DFT results

When ordered MgS0.5Se0.25Te0.25 in Cm is calculated with DFT (r2SCAN), the V/N is 26.1 Å³ per atom.

When GaSc3LaN5 in R3m is calculated with PET-OMat-S (machine-learned potential), the V/N is 12.4 Å³ per atom.

We ran PET-OMat-S+D3(BJ) (machine-learned potential) on hafnium oxide in Pnma and found that its V/N is 11.5 Å³ per atom. When HfO2 (P21/c) is measured, the volume is 11.53 Å³/atom (diffraction).

We ran HSE12s on In2GaZnAu4Ba2 in C222 and found that its V/N is 25.1 Å³ per atom.

When ordered Ba0.5Ca0.5AgSn in Imm2 (-2.25% biaxial strain in the (100) plane) is calculated with mBEEF, the V/N is 26.8 Å³ per atom.

When Cd3Hg2S5 in R3m (-3% uniaxial strain along [0001]) is calculated with MS0, the V/N is 25.5 Å³ per atom.

We ran SevenNet-l3i5+D3(BJ) (machine-learned potential) on ZnCa2O2ClBr in I4mm and found that its V/N is 17.2 Å³ per atom.

We ran GFN1-xTB (tight binding) on Al2In2NAs3 in P-4m2 and found that its V/N is 20.9 Å³ per atom.

When rhombohedral antimony telluride in R-3m is calculated with MACE-MPA-0+D3(BJ) (machine-learned potential), the V/N is 31.5 Å³ per atom. As measured, it has a volume of 31.24 Å³/atom (diffraction).

We ran TPSS on TiSiC2 in P63mc and found that its V/N is 11.8 Å³ per atom.

We ran DFT (r2SCAN) on RaSrSeTe in R3m and found that its V/N is 38.8 Å³ per atom.

We ran DFT (r2SCAN) on TiMgBaSe4 in P4/nbm and found that its V/N is 31.6 Å³ per atom.